Within HSE06@PBE, a (0001) slab of phenacite-type Ge$_{3}$N$_{4}$ (slab thickness = 7.7 Å) is found to have a computed band gap of 2.05 eV.
Within PBEsol, delafossite AgInO$_{2}$ (R$\bar{3}$m) is found to have a lattice constant a of 3.283 Å, a lattice constant c of 18.82 Å, a density of 7.225 g/cm³, a mean distance to the nearest neighbour of 2.091 Å and a shortest distance between two atoms of 2.061 Å. As measured, AgInO2 (R-3m) has a = 3.276, c = 18.875 Å (3-layer polytype, powder X-ray diffraction).
Within PBEsol, the (11-20) surface of InGaAs2 (P3m1) (8.3 Å film) is found to have an electron affinity of 3.91 eV.
Within PBEsol, a neutral $\mathrm{Te_{i}}$ center in ScTaGe$_{2}$Te$_{2}$ (P4mm) (24-atom simulation cell) is found to have a largest shift of a host atom of 2.240 Å.
A sheet of SnSb2S2Te2 (R3m) (2 layers) was studied in rev-vdW-DF2 (remark: doubtful), where its electron affinity equals 5.12 eV.
A neutral $\mathrm{Cr_{i}}$ center in CrF$_{3}$ (R$\bar{3}$c) (32-atom simulation cell) was studied in PBE (remark: doubtful), where its largest spin moment on one atom equals 3.041 μB.
A $\mathrm{Pd_{Ni}}$ center (next to 1 Ge, 6 Ni and 6 Si) in ordered NiGe$_{0.25}$Si$_{0.75}$ (R3) (25% Pd substitution) was studied in PBE, where its density of states within about 0.4 eV of the Fermi level equals 0.400 states/eV per atom.
Within PBE+D3(BJ), a 2D form of Bi$_{2}$Te$_{3}$ (R$\bar{3}$m) (3L) is found to have an electron affinity of 4.43 eV. Measurements on Bi2Te3 (R-3m) find an electron affinity of 5.2 eV.
A $\mathrm{Ta_{Nb}}$ center in Zr$_{2}$NbC$_{2}$N (P$\bar{3}$m1) (on 1 of 4 sublattice sites) was studied in PBEsol, where its density of states within about 0.4 eV of the Fermi level equals 0.274 states/eV per atom.
Within LDA, the (001) surface of RuAl (P213) (4.8 Å film) is found to have a density of states within about 0.2 eV of the Fermi level of 1.261 states/eV per atom.
A neutral $\mathrm{v_{Te}}$ center (site 5 of 6) in a sheet of BiSb$_{3}$Te$_{6}$ (relative to the pure elements, supercell of 20 atoms) was studied in LDA (remark: doubtful: it includes the strain energy of another functional's geometry), where its formation energy equals 1.27 eV.
SrGe$_{2}$ (P$\bar{3}$m1) was studied in WC (remark: doubtful: it includes the strain energy of another functional's geometry), where its formation energy equals -0.54 eV/atom.
AuCuSn$_{2}$ (P$\bar{3}$m1) was studied in PET-MAD-S 1.6 (machine-learned potential), where its lowest optical phonon at the zone centre (negative if imaginary) equals 69.78 cm⁻¹.
Within PBEsol, the (101) surface of TlGaTe2 (I4/mcm) (5.3 Å film) is found to have a surface energy of 0.19 J/m2.
Within HSE06@PBE, a 2D form of ordered AlSe$_{0.5}$S$_{0.5}$ (R3m) (3L) is found to have a computed band gap of 2.25 eV.
ordered Rb$_{0.75}$Na$_{0.25}$F (Pm$\bar{3}$m) was studied in AM05, where its elastic Debye temperature equals 245.8 K.
A sheet of 2H-WSSe (P63mc) (1 layer) was studied in PBE (remark: doubtful), where its electron affinity equals 3.25 eV.
Within PBEsol, a (001) slab of rock-salt YN (slab thickness = 14.7 Å) is found to have an ionization energy of 3.30 eV.
Within PBE, InAl$_{2}$GaO$_{6}$ (R3) is found to have a volume of 10.1 Å³/atom.
The (111) surface of Ag3Pt (Pm-3m) (4.6 Å film) was studied in LDA (remark: doubtful), where its density of states within about 0.2 eV of the Fermi level equals 0.402 states/eV per atom.
Within r2SCAN, ordered ThAs$_{0.75}$P$_{0.25}$ (Im$\bar{3}$m) is found to have an elastic Debye temperature of 219.5 K.
A (11$\bar{2}$0) slab of Hf$_{2}$CH (R$\bar{3}$m) (slab thickness = 6.5 Å) was studied in PBEsol, where its work function equals 3.50 eV.
ordered SnS$_{1.5}$Se$_{0.5}$ (C2/m) was studied in PBE0, where its computed band gap equals 2.25 eV.
Mn$_{3}$Ir (P6$_{3}$/mmc) was studied in PBEsol, where its lattice constant a equals 5.115 Å, its lattice constant c equals 4.005 Å, its density equals 13.07 g/cm³, its mean distance to the nearest neighbour equals 2.445 Å and its shortest distance between two atoms equals 2.413 Å. Experiment gives Mn3Ir (L12 (AuCu3 type), Pm-3m) a density of 11070 kg/m³.
A neutral $\mathrm{v_{Mn}}$ center in MnNiP (P$\bar{6}$2m) (relative to the pure elements, supercell of 27 atoms) was studied in r2SCAN (remark: doubtful: it includes the strain energy of another functional's geometry), where its formation energy equals 0.40 eV.
Within LDA, a $\mathrm{As_{Te}}$ center in SnTe$_{2}$ (Pa$\bar{3}$) (on 1 of 16 sublattice sites) (remark: doubtful: it includes the strain energy of another functional's geometry) is found to have a substitution energy of -0.02 eV.
Within LDA, a $\mathrm{N_{S}}$ center in TiMoS$_{2}$Te$_{2}$ (P$\bar{6}$m2) (on 1 of 8 sublattice sites) (remark: doubtful) is found to have a density of states within about 0.4 eV of the Fermi level of 0.552 states/eV per atom.
A (10$\bar{1}$0) slab of wurtzite CuH (slab thickness = 9.8 Å) was studied in PBEsol, where its electron affinity equals 3.90 eV.
Bi$_{4}$P$_{4}$TeS$_{5}$ (P2/m) was studied in PBE (remark: doubtful: it includes the strain energy of another functional's geometry), where its energy of mixing from Bi2P2Te3 and Bi2P2S3 in the R-3m structure equals 9.181 meV/atom.
ordered Cd$_{0.375}$Zn$_{0.625}$S (Pm) was studied in LDA, where its computed band gap equals 1.52 eV.
Within PBE, a (010) slab of baddeleyite (ZrO$_{2}$) (slab thickness = 7.9 Å) is found to have an ionization energy of 3.69 eV.
Ti$_{5}$Co (R$\bar{3}$m) was studied in PBE, where its resistivity times mean free path, ρλ (along c) equals 10.39 10⁻¹⁶ Ω m².